Computed values

Sn3V2Se10 in P-3m1, No. 164, at a pressure of 2 GPa; r2SCAN+D3(BJ); volumetric strain -5.348 %
GaNi3 in I4/mmm, No. 139, uniaxial [110] strain of -0.75%; PET-MAD-S 1.6 (machine-learned potential); strain energy per atom 0.407 meV atom⁻¹; axial stress under uniaxial loading (tensile positive) -1.497 GPa
triclinic Mo2Ag2O7, (100) in-plane biaxial strain of +2%, no out-of-plane cell relaxation; r2SCANh; calculated band-gap energy 3.29 eV; vs measured: unstrained Mo2Ag2O7 (P-1): band gap = 2.63 eV (diffuse reflectance)
MnK2CsO4 in I-42m, No. 121; r2SCAN meta-GGA; average electron effective mass 2.73 mₑ
anatase TiO2 in I41/amd, -1% biaxial strain in the (001) plane; B3LYP; calculated direct gap Eg,dir 4.412 eV; vs measured: unstrained TiO2 (anatase, I41/amd): smallest direct gap = 3.5 eV
Ir6TiZr in Fm-3m, No. 225, uniaxial [001] strain of +1.6%; TM; cell volume per atom 14.8 Å^3/atom
NbW2S5Te in Cm, -1% biaxial strain in the (010) plane; GFN1-xTB (tight binding); near-Fermi-level density of states (DOS, window half-width ≈ 0.2 eV) 0.728 states/eV per atom; strain energy per atom 1.387 meV atom⁻¹; mean in-plane stress σ∥ (positive = tensile) -1.328 GPa
SnGa3Co4 in P4/mmm, No. 123; GGA-PBEsol; cell volume per atom 12.3 Å^3/atom
Zn2Zr in Fd-3m, No. 227, in the unit cell of ZrCo2; WC; near-Fermi-level density of states (DOS, window half-width ≈ 0.2 eV) 1.022 states/eV per atom
Pb5Ge2Sn3 in Imm2, No. 44; N12; calculated band-gap energy 0.00 eV
Hf5N4 in I4/m, No. 87, (110) in-plane biaxial strain of -3.6%, no out-of-plane cell relaxation; mBEEF (remark: doubtful: the k-mesh, or the interpolation on it, may be too coarse); near-Fermi-level density of states (DOS, window half-width ≈ 0.2 eV) 0.424 states/eV per atom
BeZnGe2As4 in I-42m; r2SCAN0; cell volume per atom 20.7 Å^3/atom
Cu4PdAg3Hf4 in Fmm2, No. 42; r2SCAN meta-GGA; cell length a 6.766 Å; b-axis lattice constant 6.796 Å; cell parameter along the c axis 17.18 Å; density ρ 11.76 g/cm3; mean NN distance 2.749 Å
ScRu2Sb2 in I4/mmm; r2SCAN+rVV10; near-Fermi-level density of states (DOS, window half-width ≈ 0.2 eV) 0.486 states/eV per atom
SnPdCaGe in R3m, No. 160; PET-MAD-S 1.6 (machine-learned potential); enthalpy of formation -0.54 eV per atom
Ga2AlZn3Hf in C2/m, No. 12, C2/m configuration, 33% heteroatomic pairs; PET-MAD-S 1.6 (machine-learned potential); enthalpy of formation -0.17 eV per atom
GaBN2 in R3m; QSGW; calculated direct gap Eg,dir 5.685 eV
Hg2U in P6/mmm, No. 191, (0001) in-plane biaxial strain of +3.6%; r2SCAN meta-GGA; magnetic moment 1.17 μB/atom
Ga4InP2As3 in Imm2, No. 44; v2-sregTM; calculated band-gap energy 0.86 eV
Ru3NbO8 in C2/m, No. 12; PET-MAD-S 1.6 (machine-learned potential); cell volume per atom 10.8 Å^3/atom
Mg4ZnTe5 in R3m; vdW-DF2; hole effective mass (harmonic mean over directions) 0.337 mₑ
Cu2AlYO2Se2 in P4mm, No. 99; HSE06 hybrid DFT (remark: doubtful); calculated band-gap energy 0.35 eV
Zr2La2O7 in P2_1, No. 4; r2SCAN meta-GGA; mean distance between the zirconium site and the 6 closest atoms 2.109 Å
Pt2MnZr in I-4m2, No. 119, FM configuration; r2SCAN-L; near-Fermi-level density of states (DOS, window half-width ≈ 0.4 eV) 0.462 states/eV per atom; spin polarisation of the electronic states near the Fermi level -43.38 %; maximum local spin moment 3.684 μB
GdSn in Pm-3m, on the lattice of LaSn; HSE06 hybrid DFT; calculated band-gap energy 0.00 eV
Sr2CdZnO2Se2 in P3m1; HSE06 hybrid DFT; calculated band-gap energy 2.58 eV
C2HgN2Se2 in P2_1/c, No. 14, uniaxial [010] strain of -3%; HSEsol; calculated direct gap Eg,dir 3.259 eV
TaLaMg2O6 in R-3, No. 148, at a pressure of 5 GPa; DD-RSH-CAM; calculated band-gap energy 7.15 eV
BaRhSbO6 in P-31c, on the lattice of BaRhBiO6; HSE06 hybrid DFT; calculated band-gap energy 1.61 eV
NiCoPt2Ge2 in P-4m2, No. 115; GGA-PBEsol; enthalpy of formation -0.35 eV per atom
SnPb4STe4 in I4/mmm, No. 139, uniaxial strain ∥ [001]: -2.4%, transverse dimensions constant; PET-OMAD-S (machine-learned potential); strain energy per atom 7.546 meV atom⁻¹; axial stress under uniaxial loading (tensile positive) -3.381 GPa
Mo2SnSe4Te2 in Cm, No. 8; rVV10; near-Fermi-level density of states (DOS, window half-width ≈ 0.2 eV) 0.377 states/eV per atom